First-principles data

trigonal C2 Ge1 Si2 Sn1 (P3m1) | PBE+rVV10L | computed band gap: 0.0 eV
trigonal Br3 Cu1 Na2 (P-3m1), in the Ag2CuBr3 lattice | AM05 | computed band gap: 1.7 eV
rhombohedral Al4 As3 Sb1 (R3m), ε_biax = -1% in the (0001) plane | r2SCAN | computed band gap: 0.9 eV
rhombohedral Ga2 Se1 Te1 (R3m), ε_biax = -1.5% in the (0001) plane | r²SCAN+rVV10 | computed band gap: 1.0 eV; vs measured: GaTe0.5Se0.5 (alloy, monoclinic, C2/m): band gap = 1.8 eV (nanostructure, photoluminescence)